First-principles data

Formula	Symmetry	Case	Theory	Remark	Result	measured
SnZn4Se5	Imm2	-0.5% biaxial strain in the (001) plane	DFT (r2SCAN)	-	unit cell dimension a 4.012 Å; cell length b 21.61 Å; c lattice constant 5.777 Å; volumetric mass density 5.139 g/cm³; average nearest-neighbour interatomic distance 2.489 Å; minimum distance from Zn to its nearest neighbors 2.429 Å	-
AgBiOSe	P4/nmm	-	r²SCAN+D3(BJ)	-	unit cell dimension a 3.973 Å; c lattice constant 9.478 Å; volumetric mass density 9.144 g/cm³; average nearest-neighbour interatomic distance 2.550 Å	-
GeSiC2	P-4m2	4 GPa	DFT (r2SCAN)	-	unit cell dimension a 3.137 Å; c lattice constant 4.429 Å; volumetric mass density 4.751 g/cm³; average nearest-neighbour interatomic distance 1.903 Å; minimum distance from Si to its nearest neighbors 1.885 Å; longest center-to-vertex distance in the Si coordination polyhedron 1.885 Å	-
Mg2Zr2Al	I4/mmm	-	DFT (r2SCAN)	-	unit cell dimension a 3.039 Å; c lattice constant 22.90 Å; volumetric mass density 4.054 g/cm³; average nearest-neighbour interatomic distance 2.981 Å	-
Ti4ZrN4	I4/m	-	DFT (r2SCAN)	-	unit cell dimension a 6.874 Å; c lattice constant 4.213 Å; volumetric mass density 5.651 g/cm³; average nearest-neighbour interatomic distance 2.077 Å; minimum distance from Ti to its nearest neighbors 2.057 Å; longest center-to-vertex distance in the Ti coordination polyhedron 2.157 Å	-
In3Ga2AsSb4	R3m	uniaxially strained by -0.75% along [0001]	DFT (r2SCAN)	-	unit cell dimension a 4.463 Å; c lattice constant 54.22 Å; volumetric mass density 5.570 g/cm³; average nearest-neighbour interatomic distance 2.664 Å; minimum distance from In to its nearest neighbors 2.700 Å; longest center-to-vertex distance in the In coordination polyhedron 2.835 Å	-
Ni3S	Cmcm	+3% biaxial strain parallel to (001)	DFT (r2SCAN)	-	unit cell dimension a 6.866 Å; cell length b 5.088 Å; c lattice constant 5.322 Å; volumetric mass density 7.436 g/cm³; average nearest-neighbour interatomic distance 2.163 Å; minimum distance from Ni to its nearest neighbors 2.123 Å	-
2H-NbSe2	P63/mmc	+4.5% biaxial strain in the (0001) plane	r²SCAN+D3(BJ)	-	unit cell dimension a 3.614 Å; c lattice constant 12.62 Å; volumetric mass density 5.839 g/cm³; average nearest-neighbour interatomic distance 2.636 Å; minimum distance from Se to its nearest neighbors 2.636 Å; longest center-to-vertex distance in the Se coordination polyhedron 2.636 Å	unstrained NbSe2 (2H, P63/mmc): density 6.3 g/cm³; unstrained NbSe2 (P63/mmc): a = 3.445 Å (powder X-ray diffraction)
AgIn2	P63/mmc	-	DFT (PBEsol)	-	unit cell dimension a 3.349 Å; c lattice constant 13.48 Å; volumetric mass density 8.558 g/cm³; average nearest-neighbour interatomic distance 2.877 Å	-
Sr3In2As4	C2/m	-	hybrid DFT (HSE06)	-	unit cell dimension a 14.78 Å; cell length b 4.377 Å; c lattice constant 11.33 Å; volumetric mass density 4.724 g/cm³; average nearest-neighbour interatomic distance 2.779 Å; cell angle beta (conventional cell) 130.5 degrees	-
YScNi2Al4	Amm2	-	DFT (r2SCAN)	-	unit cell dimension a 6.748 Å; cell length b 4.024 Å; c lattice constant 9.853 Å; volumetric mass density 4.458 g/cm³; average nearest-neighbour interatomic distance 2.503 Å	-
MgMnSi	P4/nmm	-	DFT (r2SCAN)	-	unit cell dimension a 3.834 Å; c lattice constant 6.412 Å; volumetric mass density 3.782 g/cm³; average nearest-neighbour interatomic distance 2.538 Å; average nearest-neighbor distance around Si (CN = 4) 2.419 Å	-
HfSnO4	Cmmm	+1% biaxial strain parallel to (001)	DFT (r2SCAN)	-	unit cell dimension a 6.837 Å; cell length b 6.887 Å; c lattice constant 3.178 Å; volumetric mass density 8.017 g/cm³; average nearest-neighbour interatomic distance 2.076 Å; minimum distance from O to its nearest neighbors 2.073 Å	-
Ta2NbAsP2	Amm2	uniaxially strained by -3% along [001]	DFT (r2SCAN)	-	unit cell dimension a 3.383 Å; cell length b 10.16 Å; c lattice constant 5.639 Å; volumetric mass density 10.14 g/cm³; average nearest-neighbour interatomic distance 2.538 Å; minimum distance from P to its nearest neighbors 2.522 Å	-
Ag2Zn	I4/mmm	+2.4% biaxial strain parallel to (100)	DFT (r2SCAN)	-	unit cell dimension a 2.867 Å; c lattice constant 11.92 Å; volumetric mass density 9.546 g/cm³; average nearest-neighbour interatomic distance 2.734 Å; minimum distance from Zn to its nearest neighbors 2.734 Å; longest center-to-vertex distance in the Zn coordination polyhedron 2.867 Å	-
KLiSe	P4/nmm	-	DFT (PBEsol)	-	unit cell dimension a 4.458 Å; c lattice constant 7.187 Å; volumetric mass density 2.907 g/cm³; average nearest-neighbour interatomic distance 2.855 Å	a = 4.517, c = 7.241 Å (Guinier X-ray powder diffraction)
GeSe2O8	C2/m	-	r²SCAN+D3(BJ)	doubtful	unit cell dimension a 9.346 Å; cell length b 7.076 Å	-
In4AlAs4Sb	R3m	-	DFT (r2SCAN)	-	unit cell dimension a 4.331 Å; c lattice constant 52.91 Å; volumetric mass density 5.261 g/cm³; average nearest-neighbour interatomic distance 2.608 Å; minimum distance from In to its nearest neighbors 2.642 Å; longest center-to-vertex distance in the In coordination polyhedron 2.834 Å	-
PbGe4S2Se3	R3m	-	DFT (PBEsol)	-	unit cell dimension a 3.927 Å; c lattice constant 49.39 Å; volumetric mass density 6.033 g/cm³; average nearest-neighbour interatomic distance 2.696 Å	-
Hf3TiSe5Te3	P3m1	at 2 GPa	r²SCAN+rVV10	-	unit cell dimension a 3.733 Å; c lattice constant 24.85 Å; volumetric mass density 7.536 g/cm³; average nearest-neighbour interatomic distance 2.695 Å; minimum distance from Hf to its nearest neighbors 2.657 Å; longest center-to-vertex distance in the Hf coordination polyhedron 2.835 Å	-
AgZn2InSe4	I-42m	-3% biaxial strain in the (001) plane	hybrid DFT (HSE06)	-	unit cell dimension a 5.721 Å; c lattice constant 12.20 Å; volumetric mass density 5.568 g/cm³; average nearest-neighbour interatomic distance 2.500 Å; minimum distance from Ag to its nearest neighbors 2.618 Å; longest center-to-vertex distance in the Ag coordination polyhedron 2.618 Å	-
Hf3Rh6Zn2Ga	Immm	5 GPa	DFT (r2SCAN)	-	unit cell dimension a 4.364 Å; cell length b 6.224 Å; c lattice constant 13.08 Å; volumetric mass density 12.65 g/cm³; average nearest-neighbour interatomic distance 2.672 Å; minimum distance from Zn to its nearest neighbors 2.683 Å	-
PtPdTe3S	Cm	-	r²SCAN+D3(BJ)	-	unit cell dimension a 6.839 Å; cell length b 3.945 Å; c lattice constant 10.02 Å; volumetric mass density 8.805 g/cm³; average nearest-neighbour interatomic distance 2.628 Å; average nearest-neighbor distance around S (CN = 3) 2.540 Å	-
Si2CN4	Aea2	uniaxially strained by +1.2% along [100]	hybrid DFT (HSE06)	-	unit cell dimension a 5.551 Å; cell length b 13.85 Å; c lattice constant 4.854 Å; volumetric mass density 2.211 g/cm³; average nearest-neighbour interatomic distance 1.488 Å; minimum distance from N to its nearest neighbors 1.198 Å	Si2CN4 (Aea2): a = 5.44, b = 13.58, c = 4.81 Å (powder, diffraction, on the paper's own axes)